DFT results

Task: estimate the DFT-r2SCAN result for Y₂RhAgC (P4/mmm, no. 123).
Answer: volume 19.3 Å³/atom

Task: estimate the DFT-r2SCAN result for Ni₃Ga₂S₂ (R3̄m, no. 166).
Answer: volume 14.1 Å³/atom

Q: What does DFT-r2SCAN give for Y₂CuSi (P2₁/m, no. 11)?
A: The volume is 22.0 Å³/atom.

Task: estimate the r2SCAN+rVV10 result for TaHI₆ (P1̄, no. 2).
Answer: volume 35.1 Å³/atom

Measurements on AuSn2 (Pbca) find a volume of 23.88 Å³/atom (diffraction).
Q: What does DFT-r2SCAN give for AuSn₂ (Pnnm, no. 58)?
A: The volume is 25.3 Å³/atom.

Q: What does r2SCAN+rVV10 give for C₁₆H₁₆N₄ (P1̄, no. 2)?
A: The volume is 9.0 Å³/atom.

Task: estimate the DFT-r2SCAN result for Ti₄MoCo (Cmmm, no. 65).
Answer: volume 15.6 Å³/atom

Task: estimate the DFT-r2SCAN result for Ca₈Rh₂Au (Cm, no. 8).
Answer: volume 30.1 Å³/atom

Q: What does DFT-r2SCAN give for YAm3N4 (Cmmm)?
A: The volume is 15.4 Å³/atom.

Q: What does DFT-r2SCAN give for Co₃ZnGa₂ (P4/mmm, no. 123)?
A: The volume is 11.7 Å³/atom.

Q: What does DFT-r2SCAN give for TlAlSn₂F₈ (P1̄, no. 2)?
A: The volume is 16.1 Å³/atom.

Experimentally, C6H7NO2S (Pc) has a volume of 10.37 Å³/atom (295 K, diffraction).
Q: What does r2SCAN+rVV10 give for C₆H₇NO₂S (benzenesulfonamide) (Pc, no. 7)?
A: The volume is 9.6 Å³/atom.

Task: estimate the r2SCAN+rVV10 result for C₁₁H₁₈INO (P1̄, no. 2).
Answer: volume 9.1 Å³/atom

Task: estimate the DFT-r2SCAN result for Cs3Y(BO3)2 (P-3m1).
Answer: volume 17.6 Å³/atom

Q: What does DFT-r2SCAN give for VCo₂Pt₆ (Fmmm, no. 69)?
A: The volume is 14.2 Å³/atom.

Q: What does DFT-r2SCAN give for La₁₂Co₆Pd (Im3̄, no. 204)?
A: The volume is 27.0 Å³/atom.

Q: What does DFT-r2SCAN give for Rb₂HoYO₄ (P3̄m1, no. 164)?
A: The volume is 16.9 Å³/atom.

Task: estimate the r2SCAN+rVV10 result for C₈H₁₆CuN₆O₇ (P1̄, no. 2).
Answer: volume 9.1 Å³/atom

Q: What does r2SCAN+rVV10 give for Ag₂NpSe₃ (P31m, no. 157)?
A: The volume is 25.7 Å³/atom.

Experiment gives CsInI4 (P21/c) a volume of 47.41 Å³/atom (diffraction).
Task: estimate the r2SCAN+rVV10 result for CsInI₄ (P2₁/c, no. 14).
Answer: volume 45.8 Å³/atom

Q: What does DFT-r2SCAN give for Sc4Pd5Pt (C2/m)?
A: The volume is 17.0 Å³/atom.

Task: estimate the DFT-r2SCAN result for Y₁₂Pd₅In (Immm, no. 71).
Answer: volume 26.5 Å³/atom

Q: What does DFT-r2SCAN give for Ni₈RhTe₈ (Fm3̄m, no. 225)?
A: The volume is 20.5 Å³/atom.

Task: estimate the DFT-r2SCAN result for VNi₅ (C2/m, no. 12).
Answer: volume 10.7 Å³/atom

Task: estimate the r2SCAN+rVV10 result for C₇H₄N₂O₂S₂ (P2₁/c, no. 14).
Answer: volume 11.6 Å³/atom

Task: estimate the DFT-r2SCAN result for Cs₂RbAgF₆ (Fm3̄m, no. 225).
Answer: volume 20.8 Å³/atom

Q: What does r2SCAN+rVV10 give for OsBr₂Cl₈ (C2/m, no. 12)?
A: The volume is 27.6 Å³/atom.

Task: estimate the DFT-r2SCAN result for Nb₂CrMn (P4/mmm, no. 123).
Answer: volume 14.5 Å³/atom

Q: What does DFT-r2SCAN give for Ba₈RhAu₂In (P2/m, no. 10)?
A: The volume is 49.5 Å³/atom.

In the lab, C8H5NO8U (C2/c) shows a volume of 11.72 Å³/atom (298 K, diffraction).
Q: What does r2SCAN+rVV10 give for C₈H₅NO₈U (C2/c, no. 15)?
A: The volume is 11.1 Å³/atom.

As measured, C4H7N3O6 (P21/c) has a volume of 10.06 Å³/atom (100 K, diffraction).
Task: estimate the r2SCAN+rVV10 result for C₄H₇N₃O₆ (P2₁/c, no. 14).
Answer: volume 9.5 Å³/atom

Task: estimate the DFT-r2SCAN result for RaEuHfZrO₆ (F4̄3m, no. 216).
Answer: volume 14.6 Å³/atom